Calculated properties

HSE06 run on epsilon-ferric oxyhydroxide finished: calculated direct band gap = 3.22 eV
r2SCAN run on C14 TiFe2, spin polarization neglected finished: formation energy per atom = 0.12 eV per atom; vs observed: TiFe2 (P63/mmc): formation enthalpy -81.6 kJ/mol (at 298 K, by solution calorimetry)